Simulation summary

CeOF (cerium oxyfluoride) (space group No. 129) | HSE | calculated energy band gap 3.88 eV
potassium lanthanum plutonium oxide (K3La3PuO8) (space group No. 166) | r²SCAN | magnetic moment per atom 0.27 μB per atom
barium bismuth plutonium oxide (Ba2BiPuO6) (space group No. 12) | r2SCAN+U | magnetic moment per atom 0.00 μB per atom
silver bismuth sulfide (Ag3Bi8S13) (space group No. 12) | r2SCAN+rVV10 | Fermi-level density of states g(EF) in the presence of SOC 0.12 per eV per atom
Mg-Ag-Ga compound MgAg6Ga2 (space group No. 12) | r²SCAN | intraband plasma frequency 7.21 eV | root mean square (RMS) electron velocity on the Fermi surface 11.3 ×10⁵ m/s | product of resistivity and mean free path 10.9 ×10⁻¹⁶ Ω m² | lowest Drude plasma frequency 6.97 eV | maximum plasma energy ħω_p 7.51 eV | resistivity–mean free path product along the best axis 10.2 ×10⁻¹⁶ Ω m²
tantalum vanadium oxide (Ta2VO6) (space group No. 162) | r2SCAN+U (remark: Some of its fitted couplings may be false, so none of these values can be relied on) | TN 9.9 K | magnetic ordering temperature in the mean-field approximation 14 K | asymptotic Curie temperature -6.5 K | spin wave (SW) bandwidth WSW 2.8 meV | maximum magnon propagation speed 1.2 km s⁻¹ | lowest magnon propagation speed 0.79 km s⁻¹ [expt.: Ta2VO6 (P42/mnm): Néel temperature = 21 K (give or take 1)]
zinc manganese tungsten nitride (Zn2MnWN4) (space group No. 121) | r2SCAN shifted to the HSE06 gap | calculated excess of the optical onset over the energy gap 0.52 eV | energy at which direct absorption first reaches 10 per micrometre 3.11 eV | direct absorption coefficient at 589 nm 0.00 per μm | ideal solar cell efficiency for a 0.5 μm thick absorber with direct absorption only 5.0 %
Ti5Si2As (space group No. 140) | r²SCAN | Si–Si nearest-neighbor distance 2.42 Å | first-neighbor distance r(Ti–Si) 2.54 Å | first-neighbor distance r(Ti–As) 2.70 Å
thallium uranium osmium oxide (Tl2UOs3O12) (space group No. 166) | r²SCAN | Fermi-level density of states g(EF) in the presence of SOC 0.29 per eV per atom
La-Mg-Pd compound La4Mg3Pd (space group No. 123) | r²SCAN | optical reflectivity R at 450 nm 55 % | optical reflectivity R at 550 nm 53 % | optical reflectivity R at 633 nm 58 % | optical reflectivity R at 650 nm 58 %
HfZrCSe (space group No. 186) | r²SCAN | elastic constant C11 297 GPa | elastic constant C12 84.7 GPa | elastic constant C13 97.7 GPa | elastic constant C33 317 GPa | elastic constant C44 131 GPa
Co6Zn2CN (space group No. 123) | r²SCAN | bulk modulus K 221 GPa
nickel telluride (Ni3Te2) (space group No. 155) | HSE | calculated energy band gap 0.00 eV
Co2MnSi (space group P4/mmm) | r²SCAN | optical reflectivity R at 450 nm 51 % | optical reflectivity R at 550 nm 47 % | optical reflectivity R at 633 nm 44 % | optical reflectivity R at 650 nm 43 %
scandium iridium oxide (Sc3IrO) (space group No. 63) | r²SCAN | first-neighbor distance r(Sc–O) 2.21 Å | first-neighbor distance r(Sc–Ir) 2.71 Å
Cu3SbS4 (space group No. 215) | r²SCAN | B/G 2.85 | longitudinal speed of sound 4.90 km s⁻¹ | transverse acoustic velocity 2.40 km s⁻¹ | vm 2.69 km s⁻¹ | Debye temperature TD 298 K | minimal lattice thermal conductivity (k_min) 0.75 W/(m K)
ZnGa2TeS3 (space group No. 1) | r²SCAN | effective hole mass 7° away from the [11−1] direction 0.30 m0 | hole effective mass mh* at 19° from the (001) normal 1.7 m0 | effective hole mass 4° away from the [1−10] direction 8.3 m0
mercury indium selenide (Hg2InSe) (space group No. 12) | r2SCAN+rVV10 | absorption cross section per particle volume (C_abs/V) for a small sphere immersed in water, 400 to 700 nm 10 μm²/μm³ | absorption cross section per particle volume (C_abs/V) for a small sphere immersed in water, 700 to 1350 nm 1.4 μm²/μm³
C12H10O2PbS2 (space group No. 14) | r2SCAN+rVV10 | average Bader charge of Pb 1.12 e | average Bader charge of H 0.18 e | average Bader charge of C 0.04 e | average Bader charge of O -1.22 e | average Bader charge of S -0.47 e
europium scandium germanide (EuScGe) (space group No. 139) | r²SCAN | orbital-resolved DOS at EF for Eu 5d (eV⁻¹ per Eu atom) 0.086 | orbital-resolved DOS at EF for Eu 4f (eV⁻¹ per Eu atom) 0.58 | orbital-resolved DOS at EF for Sc 3d (eV⁻¹ per Sc atom) 0.24 | orbital-resolved DOS at EF for Ge 4s (eV⁻¹ per Ge atom) 0.001 | orbital-resolved DOS at EF for Ge 4p (eV⁻¹ per Ge atom) 0.094
Y-Mg-Al compound YMg2Al9 (space group No. 166) | r²SCAN | intraband plasma frequency 5.93 eV | root mean square (RMS) electron velocity on the Fermi surface 7.60 ×10⁵ m/s | product of resistivity and mean free path 11.5 ×10⁻¹⁶ Ω m² | lowest Drude plasma frequency 5.83 eV | maximum plasma energy ħω_p 6.15 eV | resistivity–mean free path product along the best axis 10.7 ×10⁻¹⁶ Ω m²
La-Au-Zn compound La4Au3Zn (space group No. 25) | r²SCAN | elastic constant C11 80.5 GPa | elastic constant C12 50.6 GPa | elastic constant C13 50.0 GPa | elastic constant C22 89.0 GPa | elastic constant C23 51.6 GPa | elastic constant C33 87.8 GPa
potassium copper oxide (K6Cu2O5) (space group No. 12) | r²SCAN | magnetic moment per atom 0.00 μB per atom
KHfSe2F (space group P21/m) | r2SCAN+rVV10 | average Bader charge of K 0.85 e | average Bader charge of Hf 2.28 e | average Bader charge of Se -1.18 e | average Bader charge of F -0.78 e
barium chromium fluoride (BaCrF4) (space group No. 12) | r2SCAN+U | magnetic moment per atom 0.67 μB per atom
francium sodium cobalt fluoride (Fr2NaCoF6) (space group No. 12) | r2SCAN+U shifted to the HSE06 gap | energy at which direct absorption first reaches 1 per micrometre 4.44 eV | calculated excess of the optical onset over the energy gap 0.47 eV | energy at which direct absorption first reaches 10 per micrometre 5.01 eV | direct absorption coefficient at 589 nm 0.00 per μm | ideal solar cell efficiency for a 0.5 μm thick absorber with direct absorption only 0.0 %
C10H8Cl2N2O2 (space group Cc) | r2SCAN+rVV10 shifted to the HSE06 gap | n (λ = 589 nm, E at 47° to a) 1.71 | RI at 589 nm (along b) 1.83 | index of refraction at 589 nm for light polarized 34° from the c-axis 1.86
sodium europium magnesium antimonide (Na2EuMgSb2) (space group No. 26) | r2SCAN+rVV10 | me* 0.47 m0
InO2H (space group Pnnm) | r²SCAN | elastic constant C44 57.8 GPa | elastic constant C55 64.1 GPa | elastic constant C66 109 GPa
Mn(CO3)(SO4) (space group P21/m) | HSE | calculated energy band gap 2.17 eV
Mn-Ni-Zn compound MnNi6Zn3 (space group No. 11) | r²SCAN | magnetic moment per atom 0.57 μB per atom
barium calcium palladium phosphide (BaCaPd2P2) (space group No. 164) | r²SCAN | average Bader volume per Ba atom 25.9 Å3 | average Bader volume per Ca atom 13.5 Å3 | average Bader volume per Pd atom 22.6 Å3 | average Bader volume per P atom 23.9 Å3